First-principles data

Ir23Nd4La6 [P-3m1, no. 164]; r2SCAN; volume: 18.7 Å³/atom
BIT (Bi4Ti3O12) [R-3, no. 148]; r2SCAN; volume: 12.1 Å³/atom; vs observed: Bi4Ti3O12 (Fmmm): volume 12.97 Å³/atom (diffraction)
GaSbSiSe2 [P63mc, no. 186]; r²SCAN+rVV10; volume: 27.5 Å³/atom
Rb2BaPt2(CN)8 [P4/mmm]; HSE06; volume: 21.0 Å³/atom; vs observed: volume 20.13 Å³/atom (298 K, diffraction)
LaBa2SF5 [P4/nmm, no. 129]; r2SCAN; volume: 19.4 Å³/atom
Ba3Nb2O9 [Cm, no. 8]; r2SCAN; volume: 16.1 Å³/atom
Fe3AlSi2 [P4/mmm]; r2SCAN; volume: 10.8 Å³/atom
Be2ZnSeS2 [Cmc21, no. 36]; r²SCAN+rVV10; volume: 16.7 Å³/atom
La4Y2O9 [C2/m]; r2SCAN; volume: 15.4 Å³/atom
pyrochlore yttrium hafnate [Fd-3m, no. 227]; r²SCAN+U; volume: 13.0 Å³/atom
Ga7In7Ag13IO28 [P3, no. 143]; HSEsol; volume: 13.1 Å³/atom
ReNb7Ta7RhO40 [Cm, no. 8]; r²SCANh; volume: 17.7 Å³/atom
plumbous oxide (PbO) [Ibam, no. 72]; r²SCAN+rVV10; volume: 19.3 Å³/atom; vs observed: PbO (P4/nmm): volume 19.63 Å³/atom (78 K, diffraction)
LaYB2O6 [R-3, no. 148]; r2SCAN; volume: 12.9 Å³/atom
ThAl4C4 [I4]; r2SCAN; volume: 12.5 Å³/atom
Ir3Ni2La [P6/mmm, no. 191]; PBEsol; volume: 15.9 Å³/atom
ZnPbF6 [R-3, no. 148]; r²SCAN+rVV10; volume: 13.2 Å³/atom; vs observed: volume 13.86 Å³/atom (diffraction)
CdHgMg2Se4 [I-42m, no. 121]; r²SCAN+rVV10; volume: 27.3 Å³/atom
HfZnTe [P4/nmm, no. 129]; r²SCAN+rVV10; volume: 21.1 Å³/atom
Cu11O3 [C2/c, no. 15]; r2SCAN; volume: 12.2 Å³/atom
TlLiNaRbF6 [C2/c, no. 15]; r2SCAN; volume: 15.2 Å³/atom
SnZnLi2S4 [Pc, no. 7]; r2SCAN; volume: 21.4 Å³/atom
Th3Sc8Cs3Se16 [R-3m, no. 166]; r2SCAN; volume: 27.5 Å³/atom
Zn3SeS2 [I-4m2, no. 119]; r2SCAN; volume: 20.6 Å³/atom
Ti4F15 [P21, no. 4]; r²SCAN+U+rVV10; volume: 16.7 Å³/atom
disilicon dinitride oxide (Si2ON2) [R-3m, no. 166]; rev-vdW-DF2; volume: 10.5 Å³/atom; vs observed: Si2ON2 (Cmc21): volume 11.82 Å³/atom (diffraction)
Ga4La3Ca [Pmmn, no. 59]; PBEsol; volume: 26.2 Å³/atom
BiSr3O [Pm-3m, no. 221]; r²SCAN+rVV10; volume: 27.0 Å³/atom
TiHf2Sr8Ge5O24 [I41/amd, no. 141]; r2SCAN; volume: 11.8 Å³/atom
cubic dicalcium germanide; r2SCAN; volume: 30.8 Å³/atom; vs observed: Ca2Ge (P63mc): volume 31.39 Å³/atom (diffraction)
FeNi19O20 [C2/m, no. 12]; r²SCAN+U; volume: 9.2 Å³/atom
UTiNi2H6 [Amm2]; r2SCAN; volume: 8.1 Å³/atom